Y2RuNiGe4 in Amm2 by HISS -> volume 18.1 Å3/atom
CdO4U in R-3m, +4.5% biaxial strain parallel to (0001) by r²SCAN+SOC -> volume 13.0 Å3/atom; vs observed: unstrained CdO4U (Cmmm): volume 14.09 Å³/atom (diffraction)
IrRu5 in Cmmm, -1% biaxial strain in the (001) plane by PET-OMAD-S (machine-learned potential) -> volume 13.3 Å3/atom
AlAs7B6 in R3 by SOGGA -> volume 14.7 Å3/atom